Calculations on AuLaSb2 (P4/nmm, No. 129) with RPBE yield a compressional wave velocity vp of 3.30 km/s, a vT of 1.75 km/s and a Debye temp. of 192 K.
Calculations on bcc K with MS2 yield a compressional wave velocity vp of 2.46 km/s, a vT of 1.22 km/s and a Debye temp. of 90.0 K. Experiment gives it a longitudinal speed of sound of 2600 m/s, a transverse speed of sound of 1230 m/s (bcc) and a Debye temperature of 91 K (compiled low-temperature limit).